Calculated properties

[MACE-MPA-0 (machine-learned potential)] SiO₂ (space group I4₁/amd, No. 141): structural energy difference relative to the Cm form = 254.4 meV atom⁻¹
[PBE] Sn3Ge3Si4 (space group Imm2): longest Sn–neighbour distance in the first coordination sphere = 2.646 Å
[PBE] CoF₃ (space group Pm3̄m, No. 221): cell volume per atom = 14.0 Å^3/atom; vs expt.: CoF3 (R-3c): volume = 12.09 Å³/atom (diffraction)
[PBE+D3(BJ)] CaScNH₂ (space group P6̄m2, No. 187): a-axis length = 3.477 Å, c lattice constant = 8.602 Å, density = 1.863 g cm⁻³, mean NN distance = 2.175 Å
[r²SCAN] Cs₂Sn₂Cl₃Br₃ (space group Pmm2, No. 25): direction-averaged hole mass m_h (harmonic mean) = 0.130 mₑ
[optB88-vdW] HgAlO₂ (space group R3̄m, No. 166), constrained to the AgAlO₂ lattice: DOS within ~0.2 eV of E_F = 0.262 states/eV per atom, ⟨v_F⟩ = 4.449 10⁵ m/s
[HSE06@PBE] SnGeSi₁₄ (space group P4̄m2, No. 115): calculated band gap E_g = 0.87 eV
[PBEsol] MgHg₃SeTe₃ (space group P4/mmm, No. 123): DOS within ~0.2 eV of E_F = 0.452 states/eV per atom